Simulation summary

Task: estimate the hybrid DFT (HSE06) result for ZnP2 (space group I4_122).
Answer: theoretical minimum direct band gap 2.74 eV
When ZnP2 (P41212) is measured, the smallest direct gap is 2.46 eV (optical spectra).

Q: What does hybrid DFT (HSE06) give for LaBiAl2O6 (space group R3)?
A: The theoretical minimum direct band gap is 4.82 eV, the theoretical Eg^SOC is 4.09 eV, the mass density is 7.60 g cm⁻³ and the decomposition energy (negative if stable) is 45 meV atom⁻¹.

Q: What does hybrid DFT (HSE06) give for AgCrTe2 (space group R3m)?
A: The theoretical minimum direct band gap is 1.16 eV.

Task: estimate the HSE06+D3 result for CsSbO2 (space group P2_1/m).
Answer: theoretical minimum direct band gap 4.00 eV and mass density 5.25 g cm⁻³

Task: estimate the DFT (r2SCAN) result for LiYAsH (space group P-6m2).
Answer: theoretical minimum direct band gap 1.61 eV

Q: What does hybrid DFT (HSE06) give for chalcopyrite CuGaS2?
A: The theoretical minimum direct band gap is 2.15 eV.
When CuGaS2 (I-42d) is measured, the band gap is 2.35 eV (powder, 295 K, diffuse reflectance).

Task: estimate the hybrid DFT (HSE06) result for MgCd2TeO6 (space group P2_1/c).
Answer: theoretical minimum direct band gap 3.35 eV

Task: estimate the hybrid DFT (HSE06) result for SbOBr (space group C2/m).
Answer: theoretical minimum direct band gap 3.09 eV

Q: What does hybrid DFT (HSE06) give for RbScO2 (space group P6_3/mmc)?
A: The theoretical minimum direct band gap is 5.59 eV.

Task: estimate the hybrid DFT (HSE06) result for LiSr2TcO6 (space group I4/m).
Answer: theoretical minimum direct band gap 2.29 eV

Q: What does hybrid DFT (HSE06) give for Na2AgAsI6 (space group R-3)?
A: The theoretical minimum direct band gap is 2.68 eV.

Q: What does hybrid DFT (HSE06) give for LuAlCO (space group P3m1)?
A: The theoretical minimum direct band gap is 3.55 eV.